Computed values

scheelite hafnium germanate by SevenNet-l3i5+D3(BJ) (machine-learned potential) -> formation energy -2.69 eV/atom
monoclinic SnGa<sub>4</sub>Se<sub>7</sub> (Pc, #7), neutral antisite Sn on the Se sublattice (SnSe) (site 6 of 7), 24-atom cell, from the pure elements by PET-OMAD-S (machine-learned potential) -> formation energy 1.86 eV
triclinic Si<sub>3</sub>GeSn<sub>2</sub> (P1, #1), neutral antisite Sn on the Si sublattice (SnSi) (site 4 of 6), 24-atom cell, from the pure elements by PET-OMAD-S (machine-learned potential) -> formation energy 0.04 eV
monoclinic SiGe<sub>2</sub>N<sub>4</sub>(010) (P2<sub>1</sub>/m, #11), 6.0 Å film by SevenNet-0 (machine-learned potential) -> surface energy 2.02 J/m2
trigonal In<sub>3</sub>AlGa<sub>2</sub>N<sub>6</sub> (P31m, #157) by GFN1-xTB (tight binding) -> shear modulus (Hill average) 36.51 GPa, Young's modulus (Hill average) 95.88 GPa, highest zone-centre vibration of the computed cell 493.9 cm⁻¹, Poisson's ratio (Hill average) 0.313, Vickers hardness (empirical estimate) 5.513 GPa, longitudinal speed of sound in a polycrystal 4.930 km/s
monoclinic Re<sub>2</sub>Mo<sub>2</sub>S<sub>3</sub>Se<sub>2</sub>Te<sub>3</sub> (Cm, #8) by DFT-PBE (remark: doubtful: it includes the strain energy of another functional's geometry) -> energy of mixing from Mo4S3Se2Te3 and Re4S3Se2Te3 in the Cm structure 24.54 meV/atom
rock-salt scandium nitride(001), 13.5 Å film by DFT-PBE -> surface energy 1.18 J/m2
Al3Sn (I4/mmm), (100) surface, 6.4 Å film by PET-OMAD-S (machine-learned potential) -> surface energy 0.71 J/m2
chalcopyrite copper aluminum diselenide(110) (I-42d, #122), 8.0 Å film by RPBE -> ionization energy 5.13 eV
germanium phosphide (GeP), neutral vacancy on the Ge sublattice (VGe) (site 2 of 3) in a sheet, 36-atom cell by DFT-PBE (remark: doubtful) -> work function 5.47 eV
fcc cobalt(111), 12.0 Å film by DFT-PBEsol -> density of states within about 0.2 eV of the Fermi level 0.946 states/eV per atom, spin polarisation near the Fermi level -67.76 %, largest spin moment on one atom 1.699 μB
WC-type niobium nitride(11-20), 7.4 Å film by DFT-PBEsol (remark: doubtful: it includes the strain energy of another functional's geometry) -> surface energy 3.19 J/m2
rutile SnO2 (P42/mnm), (100) surface, 11.9 Å film by r2SCAN+rVV10 -> ionization energy 8.48 eV; vs lab value: SnO2 (rutile, P42/mnm): ionisation energy 8.5 eV
tetragonal HfZrSi<sub>2</sub>O<sub>8</sub> (I-4m2, #119) by DFT (LDA) -> formation energy -3.61 eV/atom
rhombohedral Si<sub>2</sub>GeSn(11-20) (R3m, #160), 4.1 Å film, hydrogen-capped by PBE+D3(BJ) -> ionization energy 4.98 eV
WMo2N3 (P-6m2), (11-20) surface, 4.3 Å film by DFT-PBEsol -> surface energy 2.35 J/m2